1. In1 La1 O3 (P63/mmc, hexagonal): vdW-DF3-opt1 atomic volume 15.6 Å³ per atom; vs experimental value: In1 La1 O3 (Pnma): volume = 13.97 Å³/atom (295 K, diffraction)
2. O2 Ti1 (Pmn21, orthorhombic), lattice parameters set to HfO2 values: DFT-PBEsol (remark: without LO-TO splitting) highest phonon wavenumber at q = 0 (without LO–TO splitting) 597 cm⁻¹; vs experimental value: unstrained O2 Ti1 (rutile, P42/mnm): highest zone-centre phonon = 826 cm⁻¹ (single crystal, B2g mode)
3. Cu3 K1 Se2 (P-3m1, trigonal): evGW@r²SCAN theoretical E_gap 1.89 eV
4. GeF4 (I-43m): DFT (LDA) theoretical E_gap 4.57 eV
5. Ir2 Mn3 Rh1 Sn3 Ti3 (Imm2, orthorhombic): DFT (r2SCAN) atomic volume 14.8 Å³ per atom
6. Y2CN2O2 (P-3m1), +4.5% shear strain between [11-20] and [1-100]: DFT (r2SCAN) lowest zone-center optical phonon frequency (negative if imaginary) 119.8 cm⁻¹, average electronic part of the relative permittivity 3.801, zero-frequency electronic refractive index (directional average) 1.950
7. CaHgNi4 (F-43m): OFR2 atomic volume 13.9 Å³ per atom
8. Ir1 Nb6 Sn1 (Pm-3, cubic): HSEsol DOS within ~0.2 eV of E_F 0.768 states/eV per atom
9. O6 Sr2 Ti1 Zr1 (Pm, monoclinic): r²SCAN+D3(BJ)-ATM formation enthalpy -3.42 eV per atom
10. Al2 Ge1 Se1 (I-42d, tetragonal): rVV10 theoretical min. direct gap 1.380 eV
11. Li3BN2 (P42/mnm), at 15 GPa: SOGGA lowest zone-center optical phonon frequency (negative if imaginary) 101.0 cm⁻¹
12. La1 Pd2 Sb2 Sr1 (P-3m1, trigonal): DFT-PBEsol (remark: without LO-TO splitting) highest phonon wavenumber at q = 0 (without LO–TO splitting) 199 cm⁻¹
13. CaMnSiCO6 (R3): HLE17 total magnetic moment per atom 0.50 Bohr magnetons per atom
14. As2 Cd1 Sn2 (R-3m, rhombohedral), [11-20]–[1-100] shear strain: +3%: hybrid DFT (HSE06) DOS within ~0.2 eV of E_F 0.254 states/eV per atom, energy difference ΔE with respect to the unstrained lattice 1.922 meV atom⁻¹, stress in shear 0.823 GPa
15. plattnerite (PbO2), +0.75% uniaxial strain parallel to [100]: DFT (LDA) (remark: doubtful: the cells may differ in a second way, such as a distortion that only some of them made, so their differences needn't come from the stated change) theoretical min. direct gap 0.437 eV
16. Ir2 Si2 Sr1 (I4/mmm, tetragonal): DFT-PBEsol resistivity–mean free path product in the basal plane 23.40 10⁻¹⁶ Ω m², ρ_0λ along c 14.64 10⁻¹⁶ Ω m², Poisson's ratio ν_H in the Hill approximation 0.202, polycrystalline longitudinal sound velocity 4.986 km/s, v_t (polycrystal) 3.046 km/s, Debye temperature from elastic constants 386.4 K
17. O8 Sc4 Si1 (C2/m, monoclinic): DFT-PBEsol atomic volume 11.2 Å³ per atom
18. PdAuSn4 (P4/mmm): SevenNet-l3i5 (machine-learned potential) (remark: without LO-TO splitting) highest phonon wavenumber at q = 0 (without LO–TO splitting) 104 cm⁻¹
19. Au2NiIn (I4/mmm), on the lattice of Au2AgIn: DFT (LDA) DOS within ~0.2 eV of E_F 0.557 states/eV per atom, Fermi-surface average of v_F 7.094 10⁵ m/s, maximum site-projected spin moment 0.000 Bohr magnetons
20. wurtzite CdS, under 6 GPa: PBEsol on HSE06 bands + spin-orbit coupling isotropic average of the electron mobility at T = 300 K 412.6 cm²/(V s), electron mobility in the ab plane at 300 K 438.5 cm²/(V s), 300 K electron mobility along the crystallographic c-axis 360.9 cm²/(V s), isotropically averaged hole mobility (T = 300 K) 32.19 cm²/(V s), basal-plane μ_p at 300 K 36.55 cm²/(V s), μ_h along c at 300 K 23.46 cm²/(V s); vs experimental value: CdS (P63mc) at ambient pressure: electron mobility = 0.035 m²/(V s), electron mobility = 265 cm²/(V s) (in the basal plane, 295 K, drift mobility, time of flight), hole mobility = 15 cm²/(V s) (in the basal plane, 295 K, drift mobility, time of flight); CdS (hexagonal, P63mc) at ambient pressure: hole mobility = 50 cm²/(V s) (300 K, highest reported); CdS (wurtzite, P63mc) at ambient pressure: electron mobility = 340 cm²/(V s), hole mobility = 50 cm²/(V s) (300 K)
21. NiAs-type ScTe (P63/mmc, hexagonal): v2-sregTM DOS within ~0.2 eV of E_F 0.817 states/eV per atom
22. fluorite-type BaBr2 (Fm-3m, cubic): hybrid DFT (HSE06) formation enthalpy -2.52 eV per atom; vs experimental value: BaBr2 (Pnma): formation enthalpy = -757.2 kJ/mol (quoted from a thermochemical compilation)
23. Cs1 La1 S1 Te1 (R3m, rhombohedral): RPA@r²SCAN formation enthalpy -1.90 eV per atom
24. Al2 Ga1 N4 Sc1 (Cmmm, orthorhombic), +1.5% uniaxial strain parallel to [100]: B1WC theoretical min. direct gap 3.452 eV